{"compound": "MnBe3", "space_group": "I4/mmm", "method": "r²SCAN", "E_hull (compound itself excluded from the hull) [meV per atom]": 100}
{"compound": "nickel(II) selenite", "space_group": "Pnma", "method": "r2SCAN+U", "maximal altermagnetic spin-splitting energy [eV]": 0.16, "average altermagnetic (AM) splitting of opposite-spin bands [eV]": 0.025, "altermagnetic (AM) stabilisation energy ΔE = min(E_non-AM) − min(EAM) [meV per magnetic atom]": 3.0}
{"compound": "As2Po2Te", "space_group": "R-3m", "method": "r2SCAN+rVV10", "computed bandgap energy [eV]": 0.00}
{"compound": "MnFeB(131) surface", "space_group": "Cmcm", "method": "r²SCAN", "workfunction [eV]": 4.12}
{"compound": "Cr3Pd", "space_group": "Pm-3n", "method": "r²SCAN", "site magnetic moment (max.) [μ_B]": 2.96, "saturation magnetic polarisation Js [T]": 0.00, "magnitude of the spin polarization at the Fermi level [%]": 0.00, "energy by which FM order is favored over the best competing order [meV per magnetic atom]": -478.5}
{"compound": "zinc-blende iron mononitride", "method": "PBEsol", "compression modulus [GPa]": 299, "experiment": "FeN (P63/mmc): bulk modulus = 198 GPa (synchrotron powder XRD in a diamond anvil cell)"}
{"compound": "TiPd3Si3", "space_group": "Cmc21", "method": "r²SCAN", "average volume per atom [A^3/atom]": 14.4}
{"compound": "Fe3Ni24Ge4Sb", "space_group": "Pm-3m", "method": "r²SCAN", "ρ [g/cc]": 9.22, "E_hull (compound itself excluded from the hull) [meV per atom]": 36, "atomization energy per atom [eV per atom]": 4.64, "N(EF) [per eV per atom]": 0.69}
{"compound": "SiAs2S5", "space_group": "P2/c", "method": "r2SCAN+rVV10", "enthalpy of formation [eV per atom]": -0.34}
{"compound": "W2MoN6", "space_group": "P-62m", "method": "r²SCAN", "computed bandgap energy [eV]": 1.08}
{"compound": "Mn2Te3", "space_group": "P-31c", "method": "r2SCAN with spin-orbit coupling in second variation", "r2SCAN orbital moment on the atom with the largest magnetic moment [μ_B]": 0.033}
{"compound": "CsKCoH3", "space_group": "P-1", "method": "r²SCAN", "remark": "the magnetic order is undecided", "site magnetic moment (max.) [μ_B]": 1.56, "saturation magnetic polarisation Js [T]": 0.14, "magnitude of the spin polarization at the Fermi level [%]": 100, "energy by which FM order is favored over the best competing order [meV per magnetic atom]": 0.0}